Computed values

GGA-PBEsol run on Ag2ZnIn2Se4S (Cm) finished: average nearest-neighbor distance at the 4-coordinate Ag site = 2.576 Å
SCAN run on rhombohedral AlInO3 (#148) (remark: doubtful: it includes the strain energy of another functional's geometry) finished: heat of formation = -2.6 eV atom⁻¹
PET-OMAD-S (machine-learned potential) run on orthorhombic AlIn3NSb3 (#38), +3% [010]/[001] shear strain finished: lowest zone-center optical phonon frequency (negative if imaginary) = 27.45 cm^-1
r²SCAN run on Ru3P2 (P-3m1) finished: lowest zone-center optical phonon frequency (negative if imaginary) = 141.4 cm^-1
r²SCAN run on orthorhombic Cu2LiTlBr4 (#23) finished: lowest zone-center optical phonon frequency (negative if imaginary) = 24.93 cm^-1
DFT-LDA run on tetragonal InZnPt2Sr (#119) finished: theoretical band gap = 0.0 eV
r²SCAN run on tetragonal In2GeO (#122) finished: volume per atom = 22 Å^3/atom
GFN1-xTB (tight binding) run on tetragonal Al4PAs2Sb (#121), uniaxially strained by +2% along [100] finished: lowest zone-center optical phonon frequency (negative if imaginary) = 45.40 cm^-1
GGA-PBEsol run on trigonal Hg2Mg2Se3Te (#156), (0001) in-plane biaxial strain of +2%, no out-of-plane cell relaxation finished: lowest zone-center optical phonon frequency (negative if imaginary) = 21.61 cm^-1
r²SCAN+D4 run on hexagonal BaCsCO3F (#187) finished: lowest zone-center optical phonon frequency (negative if imaginary) = 69.24 cm^-1, ⟨ε∞⟩ = 2.442, directionally averaged long-wavelength refractive index = 1.563, extraordinary minus ordinary refractive index = -0.099
r²SCAN+SOC run on orthorhombic Pt3Ag2La (#65), keeping the LaRh2Pt3 lattice finished: theoretical band gap = 0.0 eV
r²SCAN run on L12 niobium trialuminide finished: crystal density = 4.600 g/cm^3, average nearest-neighbor distance = 2.810 Å, lattice parameter a = 3.974 Å, average nearest-neighbor distance at the 12-coordinate Nb site = 2.810 Å; vs measured: NbAl3 (I4/mmm): density 4.5 g/cm³
SevenNet-0 (machine-learned potential) run on tetragonal Al4Ta2Ti (#139) finished: Hill-averaged shear modulus GH = 18.26 GPa, E_VRH = 52.13 GPa, single-crystal elastic constant C11 = 167.7 GPa, single-crystal elastic constant C12 = 121.0 GPa, single-crystal elastic constant C13 = 93.48 GPa, single-crystal elastic constant C33 = 142.3 GPa
r²SCANh run on monoclinic magnesium titanium trioxide (MgTiO3) (#12) finished: theoretical lowest direct bandgap = 5.300 eV; vs measured: MgTiO3 (R-3): band gap 3.7 eV (298 K)
PET-OMat-S (machine-learned potential) run on Ir2FeNi (I-4m2) finished: volume per atom = 13 Å^3/atom
r²SCAN run on monoclinic CdNa2SiSeTe3 (#8) finished: conduction-band effective mass = 0.19 m_e
GGA-PBEsol run on tetragonal SrCsH2F (#123) (remark: without LO-TO splitting) finished: highest-frequency Γ mode without LO–TO splitting = 1059 cm^-1
HSE run on tetragonal Zn2PtCa (#123) finished: bulk elastic modulus = 71 GPa
HSE06+D3(BJ) run on TeSe2 (R-3m) finished: theoretical lowest direct bandgap = 0.408 eV
r²SCAN run on LaRhAl4Si2 (P4/mmm) finished: ρph(300 K) in the ab plane = 30.23 μΩ cm, phonon-limited resistivity along the c axis at 300 K = 47.06 μΩ cm, electron-phonon coupling constant λ = 0.464, electronic mean free path at T = 300 K = 6.903 nm
DFT-LDA run on Ag2Ni2AsP (P4mm) finished: density of states within about 0.2 eV of the Fermi energy = 0.694 states/eV per atom
GGA-PBEsol run on cubic GaLu3C (#221) (remark: without LO-TO splitting) finished: highest-frequency Γ mode without LO–TO splitting = 391 cm^-1
r²SCAN run on orthorhombic GaCuRhCa2 (#44), P = 0.5 GPa (remark: without LO-TO splitting) finished: highest-frequency Γ mode without LO–TO splitting = 233 cm^-1
r²SCAN run on tetragonal Ca2Cs2AsSb (#99) finished: lattice parameter a = 5.309 Å, cell parameter along the c axis = 8.591 Å, crystal density = 3.721 g/cm^3, average nearest-neighbor distance = 3.316 Å, mean Cs–neighbor distance (14 nearest neighbors) = 4.215 Å
r²SCAN run on Si5C3 (Amm2), at 12 GPa finished: volume per atom = 11 Å^3/atom
DFT-LDA run on rhombohedral magnesium germanium nitride (MgGeN2) (#160), (10-10)-plane biaxial strain: +3% (remark: doubtful: the gap is so narrow that the bands may be crossed or inverted) finished: theoretical lowest direct bandgap = 0.117 eV; vs measured: MgGeN2 (Pna21): band gap 4.28 eV (film, optical transmittance)
LDA (VWN) run on tetragonal vanadium(II) oxide (VO) (#129) finished: density of states within about 0.2 eV of the Fermi energy = 0.737 states/eV per atom, Fermi velocity averaged over the Fermi surface = 3.531 10⁵ m/s
r²SCAN run on monoclinic SnGe2Si6C (#8) finished: conduction-band effective mass = 0.28 m_e
r²SCAN run on tetragonal Cd2SiS4 (#121), uniaxially strained by +3% along [100] finished: volume per atom = 25 Å^3/atom
r²SCAN run on orthorhombic ordered TiSi0.5Ge1.5 (#38), keeping the Mo2SiGe3 lattice finished: average nearest-neighbor distance = 2.662 Å, average nearest-neighbor distance at the 10-coordinate Ti site = 2.689 Å
GGA-PBEsol run on cubic In2Ti6O (#225) finished: Hill-averaged shear modulus GH = 57.31 GPa, E_VRH = 151.1 GPa, single-crystal elastic constant C11 = 173.1 GPa, single-crystal elastic constant C12 = 121.3 GPa, single-crystal elastic constant C44 = 96.80 GPa, Poisson's ratio (Voigt–Reuss–Hill average) = 0.318
Stillinger-Weber (force field) run on zinc-blende CdS (F-43m), +0.75% uniaxial strain along [111] finished: volume per atom = 25 Å^3/atom; vs measured: unstrained CdS (F-43m): volume 24.81 Å³/atom (diffraction)